Computed values

InWO$_{4}$ (Cmmm), +1% biaxial strain in the (001) plane; PET-MAD-S 1.6 (machine-learned potential) (remark: without LO-TO splitting); maximum zone-center phonon frequency (no LO-TO splitting): 850 cm⁻¹
tetragonal SiS2 (I-42d), +1.12% shear strain between [110] and [001]; DFT (PBEsol) (remark: without LO-TO splitting); maximum zone-center phonon frequency (no LO-TO splitting): 541 cm⁻¹ [expt.: unstrained SiS2 (bulk chain structure of edge-sharing tetrahedra, Ibam): highest zone-centre phonon = 630 cm⁻¹ (Raman)]
lithium iodide (P$\bar{3}$m1), +1% uniaxial strain along [1-100]; rev-vdW-DF2 (remark: without LO-TO splitting); maximum zone-center phonon frequency (no LO-TO splitting): 294 cm⁻¹ [expt.: LiI (Fm-3m): highest zone-centre phonon = 144 cm⁻¹ (film, far-infrared transmission)]
Ru$_{3}$Cu$_{3}$NbTa (P4mm); DFT (PBEsol) (remark: without LO-TO splitting); maximum zone-center phonon frequency (no LO-TO splitting): 244 cm⁻¹
rhombohedral Sb (R-3m); DFT-LDA (remark: without LO-TO splitting); maximum zone-center phonon frequency (no LO-TO splitting): 149 cm⁻¹ [expt.: highest zone-centre phonon = 155.8 cm⁻¹ (single crystal, 7 K, femtosecond pump-probe reflectivity)]
SrBaGe$_{2}$O$_{6}$ (Fm$\bar{3}$m); DFT (PBEsol) (remark: without LO-TO splitting); maximum zone-center phonon frequency (no LO-TO splitting): 727 cm⁻¹
Be$_{2}$LiNaSb$_{2}$ (P$\bar{3}$m1), +3.6% uniaxial strain along [11-20]; AM05 (remark: without LO-TO splitting); maximum zone-center phonon frequency (no LO-TO splitting): 463 cm⁻¹
PbRhTiLi (F$\bar{4}$3m), +1% uniaxial strain along [001]; DFT (PBEsol) (remark: without LO-TO splitting); maximum zone-center phonon frequency (no LO-TO splitting): 386 cm⁻¹
Cu4SSeTe2 (P3m1), under biaxial strain of +2% in the (10-10) plane; r2SCAN meta-GGA (remark: without LO-TO splitting); maximum zone-center phonon frequency (no LO-TO splitting): 268 cm⁻¹
Sr$_{2}$SH$_{2}$ (P$\bar{3}$m1); DFT (PBEsol) (remark: without LO-TO splitting); maximum zone-center phonon frequency (no LO-TO splitting): 869 cm⁻¹
ZrScSi$_{2}$P$_{2}$ (P4mm), on the lattice of ScZrSi2As2; DFT (PBEsol) (remark: without LO-TO splitting); maximum zone-center phonon frequency (no LO-TO splitting): 314 cm⁻¹
Rh$_{2}$Ir$_{7}$ (P$\bar{3}$1m); HSE06 hybrid DFT (remark: without LO-TO splitting); maximum zone-center phonon frequency (no LO-TO splitting): 212 cm⁻¹
MgCoGe (P4/nmm); HSE06 hybrid DFT (remark: without LO-TO splitting); maximum zone-center phonon frequency (no LO-TO splitting): 309 cm⁻¹
YCuS2 (P2/m); r2SCAN meta-GGA (remark: without LO-TO splitting); maximum zone-center phonon frequency (no LO-TO splitting): 334 cm⁻¹
β-digallium triselenide, +1.6% biaxial strain in the (001) plane; DFT (PBEsol) (remark: without LO-TO splitting); maximum zone-center phonon frequency (no LO-TO splitting): 275 cm⁻¹
4H-Ge (P63/mmc), -2.4% uniaxial strain along [11-20], other dimensions held; SG4 (remark: without LO-TO splitting); maximum zone-center phonon frequency (no LO-TO splitting): 295 cm⁻¹ [expt.: unstrained Ge (diamond cubic, Fd-3m): highest zone-centre phonon = 300.5 cm⁻¹ (300 K, micro-Raman spectroscopy)]
Tl$_{2}$CuAgS$_{4}$ (I$\bar{4}$2m), +2.4% biaxial strain in the (001) plane; r2SCAN meta-GGA (remark: without LO-TO splitting); maximum zone-center phonon frequency (no LO-TO splitting): 284 cm⁻¹
Sc$_{3}$As$_{2}$S (Immm); PET-MAD-S 1.6 (machine-learned potential) (remark: without LO-TO splitting); maximum zone-center phonon frequency (no LO-TO splitting): 264 cm⁻¹
Sn$_{3}$Mo$_{4}$Sc$_{4}$Ge (I4mm); PET-OMat-S (machine-learned potential) (remark: without LO-TO splitting); maximum zone-center phonon frequency (no LO-TO splitting): 258 cm⁻¹
cubic FeVSb; DFT (PBEsol) (remark: without LO-TO splitting); maximum zone-center phonon frequency (no LO-TO splitting): 283 cm⁻¹
Mg2CdZnTe4 (Pmm2); r2SCAN+D3(BJ)-ATM (remark: without LO-TO splitting); maximum zone-center phonon frequency (no LO-TO splitting): 270 cm⁻¹
In$_{4}$SbPBi$_{2}$ (I$\bar{4}$), +3% biaxial strain in the (001) plane; BLYP (remark: without LO-TO splitting); maximum zone-center phonon frequency (no LO-TO splitting): 233 cm⁻¹
SbB$_{3}$As$_{4}$ (P$\bar{4}$m2); r2SCAN meta-GGA (remark: without LO-TO splitting); maximum zone-center phonon frequency (no LO-TO splitting): 734 cm⁻¹
Ga$_{2}$InZr (I$\bar{4}$m2); HISS (remark: without LO-TO splitting); maximum zone-center phonon frequency (no LO-TO splitting): 231 cm⁻¹